First-principles data

Compound; Symmetry; System; expt.; Theory; Theoretical band gap [eV]
ZrHfO4; I-4m2, No. 119; -; -; PBE+U; 4.0
SnF4; I4/mmm, No. 139; 2D sheet, 3 layers thick; -; PBE+D3(BJ); 3.3
Mo3B2; P4/mbm; (100) surface, 12.0 Å film; -; DFT-PBE; 0.0
ZnHgSe2; P63mc, No. 186; -; -; hybrid DFT (HSE06); 0.8
zinc-blende BP; -; (110) surface plane, film 20.9 angstroms in thickness; bulk BP (F-43m): band gap 2.02 eV; HSE06@PBE; 1.2
Fe2CdSrBa2O6; C2/m, No. 12; -; -; vdW-DF-cx; 0.0
fcc Ti; -; (110) surface plane, film 10.0 angstroms in thickness; bulk Ti (hexagonal): band gap 0 eV (a metal, no gap); WC; 0.0
ZnMg3O4; -; (100)-oriented slab, thickness ~8 Å, Cd replacing the outermost Mg atoms; -; DFT-PBE; 0.7
cubic perovskite AlYO3; -; -; -; HSE06@PBE; 4.7
CdPbTe2; R-3m, No. 166; -; -; DFT-PBE; 0.0
Sn2SeO3; R-3m; -; -; DFT (LDA); 1.5
SnC2Si5; Amm2, No. 38; -; -; DFT-PBE; 0.0
gamma-CuI; -; (110) surface plane, film 18.9 angstroms in thickness; bulk CuI (γ, F-43m): band gap 3.1 eV (direct); HSE03; 2.6
LaYO3; P3m1; (11-20) surface, 5.7 Å film; -; HSE06@PBE; 3.9
paratellurite (TeO2); -; (001) surface plane, film 7.4 angstroms in thickness; bulk TeO2 (P41212): band gap 3.58 eV (powder, 295 K, diffuse reflectance); hybrid DFT (HSE06); 4.6
BiGa6PO14; R3m, No. 160; -; -; hybrid DFT (HSE06); 2.3